{"formula": "ordered Mg0.5Zn0.5O", "sg": "R3m, no. 160", "case": "+2.4% (0001) biaxial strain", "xc": "r²SCAN+D3(BJ)-ATM", "average volume per atom [Å³ per atom]": 12.1}
{"formula": "cubic Ni4N", "case": "+0.5% (110) biaxial strain", "xc": "PBE", "average volume per atom [Å³ per atom]": 10.5}
{"formula": "Mn", "sg": "Im-3m, no. 229", "case": "P = 9 GPa", "xc": "PBEsol", "average volume per atom [Å³ per atom]": 10.2, "observed": "Mn (I-43m) at ambient pressure: volume 12.20 Å³/atom (diffraction)"}
{"formula": "wurtzite InP", "xc": "PBE", "average volume per atom [Å³ per atom]": 26.4, "observed": "InP (F-43m): volume 25.41 Å³/atom (diffraction)"}
{"formula": "Ga2AlPAs2", "sg": "I-4m2, no. 119", "case": "-1.2% (100) biaxial strain", "xc": "PBEsol+D3(BJ)", "average volume per atom [Å³ per atom]": 21.3}
{"formula": "Co2NiGe6", "sg": "P-3m1, no. 164", "case": "P = 6 GPa", "xc": "MACE-MPA-0 (machine-learned potential)", "average volume per atom [Å³ per atom]": 14.7}
{"formula": "Sc2Ti2O7", "sg": "Fd-3m", "xc": "MACE-MPA-0 (machine-learned potential)", "average volume per atom [Å³ per atom]": 10.9}
{"formula": "MgIn2Se4", "sg": "I-42d", "xc": "PBE+D3(BJ)", "average volume per atom [Å³ per atom]": 26.0}
{"formula": "GaB3N2P2", "sg": "Pmm2, no. 25", "xc": "PBE+D3(BJ)", "average volume per atom [Å³ per atom]": 13.6}
{"formula": "VCoSi", "sg": "Pnma, no. 62", "case": "-0.5% (001) biaxial strain", "xc": "PET-OMAD-S (machine-learned potential)", "average volume per atom [Å³ per atom]": 11.6, "observed": "unstrained VCoSi (Pnma): volume 12.23 Å³/atom (293 K, diffraction)"}
{"formula": "CsCl-type PtAl", "xc": "r²SCAN+rVV10", "average volume per atom [Å³ per atom]": 14.3}
{"formula": "Cs2NaCrF6", "sg": "Fm-3m, no. 225", "xc": "LAK", "average volume per atom [Å³ per atom]": 16.3, "observed": "Cs2NaCrF6 (R-3m): volume 17.06 Å³/atom (diffraction)"}
{"formula": "cubic perovskite SrNbO3", "sg": "Pm-3m, no. 221", "xc": "PBE", "average volume per atom [Å³ per atom]": 13.3, "observed": "SrNbO3 (Pnma): volume 13.07 Å³/atom (diffraction)"}
{"formula": "Li8VO6", "sg": "R-3, no. 148", "case": "P = 2.5 GPa", "xc": "PBEsol", "average volume per atom [Å³ per atom]": 7.9}
{"formula": "CoAuSn8", "sg": "C222, no. 21", "xc": "PBE", "average volume per atom [Å³ per atom]": 24.9}
{"formula": "ScInGa2O6", "sg": "P3m1, no. 156", "case": "-0.5% (0001) biaxial strain", "xc": "PET-OMat-S+D3(BJ) (machine-learned potential)", "average volume per atom [Å³ per atom]": 11.7}
{"formula": "ZrSiO4", "sg": "P2, no. 3", "xc": "PBEsol", "average volume per atom [Å³ per atom]": 18.9, "observed": "ZrSiO4 (I41/amd): volume 10.91 Å³/atom (diffraction)"}
{"formula": "ordered Sn0.5Ge0.5", "sg": "I-4m2, no. 119", "xc": "PBEsol", "average volume per atom [Å³ per atom]": 28.6}
{"formula": "Sn7S2Se5", "sg": "C2/m, no. 12", "xc": "PBE", "average volume per atom [Å³ per atom]": 27.7}
{"formula": "rock salt KCl", "case": "P = 2 GPa", "xc": "optB88-vdW", "average volume per atom [Å³ per atom]": 28.5, "observed": "KCl (Fm-3m) at ambient pressure: volume 30.94 Å³/atom (diffraction)"}
{"formula": "TiPtCuAl3", "sg": "Amm2, no. 38", "case": "P = 6 GPa", "xc": "EAM (force field)", "remark": "doubtful: it relaxed to a cell whose proportions differ from the given one's by over 8%", "average volume per atom [Å³ per atom]": 14.7}
{"formula": "Ta2NbAl9", "sg": "Fmmm, no. 69", "case": "[001] axis strained uniaxially by -0.8%", "xc": "PET-OMat-S (machine-learned potential)", "average volume per atom [Å³ per atom]": 15.9}
{"formula": "rock salt VC", "xc": "MACE-MPA-0 (machine-learned potential)", "average volume per atom [Å³ per atom]": 9.0, "observed": "volume 9.14 Å³/atom (diffraction)"}
{"formula": "Cd3ZnS4", "sg": "Pm", "case": "+1% biaxial strain in the (001) plane", "xc": "PBEsol", "average volume per atom [Å³ per atom]": 23.6}
{"formula": "YInAlN3", "sg": "P3m1, no. 156", "case": "-3% (0001) biaxial strain", "xc": "PBEsol", "average volume per atom [Å³ per atom]": 11.2}
{"formula": "Mg4GaSb", "sg": "R-3m", "xc": "PBEsol", "average volume per atom [Å³ per atom]": 24.0}
{"formula": "ordered Ge0.4Si0.6", "sg": "R3m, no. 160", "case": "+1.2% (0001) biaxial strain", "xc": "Tersoff (force field)", "average volume per atom [Å³ per atom]": 21.4}
{"formula": "layered hexagonal ScN", "xc": "PBEsol", "average volume per atom [Å³ per atom]": 13.2, "observed": "ScN (Fm-3m): volume 10.94 Å³/atom (diffraction)"}
{"formula": "SnCd2F6", "sg": "I4/mmm, no. 139", "xc": "PBE", "average volume per atom [Å³ per atom]": 14.8}
{"formula": "1T-SnSe2", "xc": "r²SCAN+rVV10", "average volume per atom [Å³ per atom]": 26.3, "observed": "volume 25.64 Å³/atom (diffraction)"}
{"formula": "RbNiGeO4", "sg": "Pna21, no. 33", "xc": "PBE+U", "average volume per atom [Å³ per atom]": 16.9}
{"formula": "laffittite (AgHgAsS3)", "xc": "PET-MAD-S 1.6 (machine-learned potential)", "average volume per atom [Å³ per atom]": 22.8, "observed": "volume 21.86 Å³/atom (diffraction)"}